Ca4GdO(BO3)3 (Cm) by vdW-DF3-opt2 => elastic stiffness constant C33 162 GPa, elastic stiffness constant C44 27.4 GPa, elastic stiffness constant C66 50.9 GPa
hcp Os by AM05 => elastic stiffness constant C33 913 GPa, elastic stiffness constant C44 282 GPa, elastic stiffness constant C66 282 GPa [experiment: C33 819.9 GPa (single crystal, 300 K), C44 259.2 GPa (single crystal, 300 K), C66 268 GPa (single crystal)]
monoclinic Cu2GeS3 (Cc) by rev-vdW-DF2 => elastic stiffness constant C33 130 GPa, elastic stiffness constant C44 26.8 GPa, elastic stiffness constant C66 37.7 GPa
matlockite-type BaClF (P4/nmm, tetragonal) by DFT-LDA => elastic stiffness constant C33 77.1 GPa, elastic stiffness constant C44 22.5 GPa, elastic stiffness constant C66 28.8 GPa [experiment: C33 65.6 GPa (sound velocities), C44 20.4 GPa (sound velocities), C66 23.8 GPa (sound velocities)]